Computed values

| Formula | Space group | System | Theory | Volume per atom [Å³ per atom] | measured |
|---|---|---|---|---|---|
| rhombohedral Co6Ta6Si | R-3m | - | GGA-PBEsol | 13.3 | - |
| monoclinic Sn2Al2CuP5 | C2 | - | r²SCAN | 21.7 | - |
| Co3Sn3As4 | P21/c | - | r2SCAN+rVV10 | 17.6 | - |
| triclinic TaAu2F3 | P1 | - | r²SCAN | 15.9 | - |
| PdHf2O6 | Pnma | - | r²SCAN | 11.2 | - |
| trigonal manganese sulfide | P-3m1 | - | r2SCAN+rVV10 | 20.0 | MnS (F-43m): volume 21.95 Å³/atom (diffraction) |
| orthorhombic RuLu2O6 | Pbca | - | r²SCAN | 12.1 | - |
| trigonal GeV3OS4 | P3 | - | r2SCAN+rVV10 | 16.6 | - |
| rhombohedral bismuth nickelate | R3 | - | r2SCAN+U | 12.3 | - |
| NiFe2Cl6 | P21 | - | r2SCAN+U+rVV10 | 21.0 | - |
| trigonal SiTeO5 | P-3c1 | - | r2SCAN+rVV10 | 12.8 | - |
| rhombohedral antimony selenide | - | no spin | r2SCAN+rVV10 | 27.2 | Sb2Se3 (Pnma): volume 26.92 Å³/atom (diffraction) |
| rhombohedral Zn3CrP4 | R-3m | - | r2SCAN+rVV10 | 17.9 | - |
| monoclinic NiSrC | Cm | - | r²SCAN | 17.9 | - |
| trigonal Al4Ga7As11 | P3m1 | - | r²SCAN | 22.8 | - |
| W4Ge3 | P63/mmc | - | r²SCAN | 16.2 | - |
| In7Si | Pm | - | r²SCAN | 26.3 | - |
| Cs4Au4InBi | I-4 | - | HSEsol | 39.2 | - |
| tetragonal carbon tetrafluoride | I-42m | - | r2SCAN+rVV10 | 12.1 | CF4 (C2/c): volume 13.32 Å³/atom (diffraction) |
| tetragonal TaAlSiO6 | I4_1md | - | HSE | 9.4 | - |
| trigonal Ir2Ba2S5 | P3 | - | r²SCAN | 24.9 | - |
| hexagonal lanthanum oxide | - | - | r²SCAN | 16.4 | La2O3 (Ia-3): volume 18.62 Å³/atom (diffraction) |
| Ta3SiBi2 | P-1 | - | r²SCAN | 22.6 | - |
| hexagonal MoCa3O5 | P6_3/mmc | - | r²SCAN | 14.2 | - |